zinc-blende CdTe [F-43m] (-1% uniaxial strain along [111]) was studied in PBEsol, where its lattice constant a equals 6.485 Å, its density equals 5.847 g/cm³, its mean distance to the nearest neighbour equals 2.804 Å, its shortest distance from Te to its first shell of neighbours equals 2.804 Å, its longest distance from Te to its first shell of neighbours equals 2.809 Å and its mean transverse strain equals 0.298 %. Measurements on unstrained CdTe (cubic, F-43m) find a density of 5.86 g/cm³. Measurements on unstrained CdTe (zinc blende, F-43m) find a = 6.482 Å.
orthorhombic gallium [Cmce] was studied in MACE-MPA-0 (machine-learned potential), where its lowest optical phonon at the zone centre (negative if imaginary) equals 61.71 cm⁻¹.
Within MACE-MPA-0 (machine-learned potential), AuCu3-type LaPd3 is found to have a volume of 19.2 Å³ per atom. In the lab, it shows a volume of 18.98 Å³/atom (diffraction).
zinc-blende InP [F-43m] (at 6 GPa) was studied in PW91, where its hole mass (harmonic mean over directions) equals 0.164 m_e. Experimentally, InP (F-43m) at ambient pressure has a hole mass of 0.4 m_e (averaged).
hexagonal TaV2N3 [P-6m2] was studied in PBEsol, where its volume equals 9.2 Å³ per atom.
Within PBE, Sr5Pb3 [I4/mmm] is found to have an elastic Debye temperature of 148.1 K.
Al4P3As [P-4m2] was studied in PET-MAD-S 1.6 (machine-learned potential), where its shear modulus (Hill average) equals 45.73 GPa, its Young's modulus (Hill average) equals 114.3 GPa, its elastic constant C11 equals 145.8 GPa, its elastic constant C12 equals 26.76 GPa, its elastic constant C13 equals 55.91 GPa and its elastic constant C33 equals 117.0 GPa.
3R-CaSi2 [R-3m] (+1.2% uniaxial strain along [1-100]) was studied in PBEsol, where its volume equals 22.0 Å³ per atom. Experimentally, unstrained CaSi2 (P-3m1) has a volume of 22.25 Å³/atom (diffraction).
rhombohedral In2NAs [R3m] was studied in r²SCAN, where its density of states within about 0.2 eV of the Fermi level equals 0.162 states/eV per atom, its mean Fermi velocity equals 3.751 10⁵ m/s, its Drude plasma energy (mean over directions) equals 1.871 eV, its Drude plasma energy (in the basal plane) equals 2.077 eV, its Drude plasma energy (along c) equals 1.370 eV and its resistivity times mean free path, ρλ (mean over directions) equals 61.20 10⁻¹⁶ Ω m².
Within r²SCAN, rhombohedral In2NP [R3m] is found to have a density of states within about 0.2 eV of the Fermi level of 0.099 states/eV per atom.
tetragonal tantalum trialuminide [I4/mmm] (in the unit cell of VAl3) was studied in PW91, where its calculated band gap equals 0.00 eV. In experiments on unstrained TaAl3 (I4/mmm), the band gap is 0 eV (metallic, no gap).
rock-salt strontium selenide was studied in PBEsol, where its calculated smallest direct gap equals 2.620 eV. As measured, it has a smallest direct gap of 4.47 eV (NaCl type, single crystal, 2 K, direct gap at X point).